{"compound": "Al1 As5 Ga2 Y2", "space_group": "R3m, #160", "method": "DFT-r2SCAN", "V/N [Å^3/atom]": 27}
{"compound": "Al1 Pt1 Ta1", "space_group": "I4mm, #107", "method": "DFT-PBEsol", "mean density of states in a window of roughly ±0.2 eV centred on EF [states/eV per atom]": 0.312, "mean Fermi velocity ⟨vF⟩ [10⁵ m/s]": 4.275, "Hill shear modulus [GPa]": 89.64, "aggregate Young's modulus Y (VRH) [GPa]": 235.6, "elastic tensor component C11 [GPa]": 297.9, "elastic tensor component C12 [GPa]": 179.1}
{"compound": "Ag2 Ca1 Si1 Te4", "space_group": "I-42m, #121", "method": "DFT-r2SCAN", "remark": "without LO-TO splitting", "highest optical phonon frequency at Γ [cm⁻¹]": 345}
{"compound": "TaW2S2Se4", "space_group": "P3m1", "method": "rVV10", "formation energy per atom [eV/atom]": -0.5}
{"compound": "TiAg2In", "space_group": "P4mm", "method": "DFT-PBEsol", "elastic tensor component C13 [GPa]": 101.9, "elastic tensor component C33 [GPa]": 131.5, "elastic tensor component C44 [GPa]": 59.07, "ħω_p (directional average) [eV]": 4.346, "Drude ħω_p (ab-plane component) [eV]": 4.507, "Drude ħω_p (c-axis component) [eV]": 4.005}
{"compound": "C1 Mo1 Si1 W1", "space_group": "Pmm2, #25", "method": "DFT-PBEsol", "formation energy per atom [eV/atom]": 0.0}
{"compound": "Cl6 In1 Na2 Sc1", "space_group": "R3, #146", "method": "PET-OMat-S (machine-learned potential)", "elastic tensor component C44 [GPa]": 7.36, "Hill-averaged Poisson ratio": 0.331, "polycrystalline longitudinal elastic wave velocity vl [km s⁻¹]": 3.339, "isotropic aggregate VS [km s⁻¹]": 1.678, "ΘD (elastic) [K]": 183.9}
{"compound": "Al1 I4 Li1", "space_group": "I-4, #82", "method": "DFT-r2SCAN", "formation energy per atom [eV/atom]": -1.2}
{"compound": "Zr4CuGa", "space_group": "I422", "method": "SG4", "V/N [Å^3/atom]": 19}
{"compound": "Cd1 O3 Sr2", "space_group": "I4/mmm, #139", "system": "under an applied pressure of 16 GPa", "method": "EV93", "direction-averaged optical dielectric constant": 4.320, "orientationally averaged refractive index in the long-wavelength limit": 2.079, "birefringence Δn (ne − no)": 0.006}
{"compound": "Hf1 K2 Mg1 Te4", "space_group": "I-42m, #121", "method": "DFT-HSE06", "density [g/cm³]": 4.650, "mean nearest-neighbour distance [Å]": 2.980, "unit-cell parameter a [Å]": 8.819, "cell parameter along the c axis [Å]": 7.268, "average distance from the Hf site to its 4 nearest neighbors [Å]": 2.746}
{"compound": "Al2 As3 Ga2 Sb1", "space_group": "Fmm2, #42", "method": "DFT (LDA)", "formation energy per atom [eV/atom]": -0.3}
{"compound": "zinc-blende BeS", "system": "+1% equibiaxial strain in (110)", "method": "DFT-HSE06", "remark": "without LO-TO splitting", "highest optical phonon frequency at Γ [cm⁻¹]": 573}
{"compound": "S1 Sb4 Se4 Te1", "space_group": "P2/m, #10", "system": "(001) biaxial strain, ε∥ = -1.5%, ε⊥ = 0", "method": "MACE-MPA-0+D3(BJ) (machine-learned potential)", "remark": "without LO-TO splitting", "highest optical phonon frequency at Γ [cm⁻¹]": 214}
{"compound": "Nb2Fe", "space_group": "P-3m1", "method": "DFT-PBEsol", "remark": "without LO-TO splitting", "highest optical phonon frequency at Γ [cm⁻¹]": 262}
{"compound": "Mo1 N3 Ti2 Zr6", "space_group": "C2/m, #12", "system": "-3% uniaxial deformation along [010]", "method": "PET-MAD-S 1.6 (machine-learned potential)", "lowest zone-centre optic mode frequency (negative when imaginary) [cm⁻¹]": 83.63}
{"compound": "N1 Ti3", "space_group": "Cmmm, #65", "method": "DFT-PBEsol", "V/N [Å^3/atom]": 13}
{"compound": "B2 Ni2 Sc1", "space_group": "C2/c, #15", "method": "r2SCAN+rVV10", "theoretical bandgap energy [eV]": 0.0}
{"compound": "Cu5 Pd1 Ti2", "space_group": "I4/mmm, #139", "method": "DFT-PBEsol", "mean density of states in a window of roughly ±0.4 eV centred on EF [states/eV per atom]": 1.351, "degree of spin polarisation around EF [%]": 8.51, "Hill shear modulus [GPa]": 36.89, "aggregate Young's modulus Y (VRH) [GPa]": 102.6, "largest normal-mode wavenumber at the simulation cell's Brillouin-zone center [cm⁻¹]": 243.1, "largest atomic spin magnetic moment [μ_B]": 0.329}
{"compound": "Nb10SnPb", "space_group": "C2/m", "method": "DFT-HSE06", "V/N [Å^3/atom]": 18}
{"compound": "Al3 B2 P4 Sb1", "space_group": "R3m, #160", "system": "at the lattice parameters of Al3B2As4Sb", "method": "DFT-PBEsol", "remark": "without LO-TO splitting", "highest optical phonon frequency at Γ [cm⁻¹]": 675}
{"compound": "Ga1 Ni4 Y1", "space_group": "Cmmm, #65", "method": "GAM", "V/N [Å^3/atom]": 14}
{"compound": "rhombohedral Al4C3", "system": "-1.5% uniaxial deformation along [1-100]", "method": "DFT-PBEsol", "remark": "without LO-TO splitting", "highest optical phonon frequency at Γ [cm⁻¹]": 859, "lab value": "unstrained Al4C3 (R-3m): highest zone-centre phonon = 864.4 cm⁻¹ (powder, Raman)"}
{"compound": "ordered Cd0.5Zn0.5Se", "space_group": "Pmc2_1, #26", "method": "DFT-r2SCAN", "V/N [Å^3/atom]": 26}